First-principles data

| Crystal | Space group | Case | Theory | Remark | Result | experiment |
|---|---|---|---|---|---|---|
| Ca2MnO3 | Immm, #71 | - | BLYP | - | largest spin moment on one atom 4.401 μB | - |
| Mg3Mn2HgS6 | P3m1, #156 | - | r2SCAN+rVV10 | not the ground state | largest spin moment on one atom 4.421 μB | - |
| Fr2MoOI5 | I4mm, #107 | - | PBEsol+U | not the ground state | largest spin moment on one atom 1.050 μB | - |
| Ba2ErPO6 | Fm-3m, #225 | - | PBEsol+SOC | - | largest spin moment on one atom 2.687 μB; largest orbital moment on one atom, in size 4.061 μB | - |
| Tl2MnCl5Br | I4mm, #107 | on the lattice of Cs2MnCl5Br | DFT (PBEsol) | - | largest spin moment on one atom 2.776 μB | - |
| FrOsF6 | R-3m, #166 | - | MS-B86bl | - | largest spin moment on one atom 2.247 μB | - |
| VTlF3 | Pm-3m | - | mTASK | - | largest spin moment on one atom 2.816 μB | - |
| Cs2MoOBr5 | I4mm, #107 | +3% biaxial strain in the (001) plane | DFT (r2SCAN) | - | largest spin moment on one atom 0.478 μB; energy relative to the unstrained cell 2.591 meV/atom; mean in-plane stress, positive in tension 0.369 GPa | - |
| Au2MnGeS4 | I-4, #82 | on the lattice of Ag2MnGeS4 | HISS | - | largest spin moment on one atom 4.541 μB | - |
| In2CrN3 | C2/m, #12 | - | DFT (LDA) | - | largest spin moment on one atom 2.764 μB | - |
| RbCrSe2 | R3m | - | DFT (r2SCAN) | - | largest spin moment on one atom 3.137 μB | - |
| CsNaMoCl6 | P312, #149 | - | DFT (r2SCAN) | - | largest spin moment on one atom 1.520 μB | - |
| Na2AuCoO4 | Pm, #6 | - | DFT (LDA) | - | largest spin moment on one atom 1.474 μB | - |
| NaNiO2 | P21/c, #14 | +3% shear strain between [100] and [010] | DFT (r2SCAN) | - | largest spin moment on one atom 0.865 μB; energy relative to the unstrained cell 1.724 meV/atom; shear stress 1.882 GPa | unstrained NaNiO2 (monoclinic Jahn-Teller distorted layered structure, C2/m): ordered moment 1 μB (powder, for Ni, neutron diffraction) |
| Sc2V2O7 | C2/m, #12 | - | LAK | - | largest spin moment on one atom 1.034 μB | - |
| PbReF6 | R-3, #148 | - | hybrid DFT (HSE06) | - | largest spin moment on one atom 1.815 μB | - |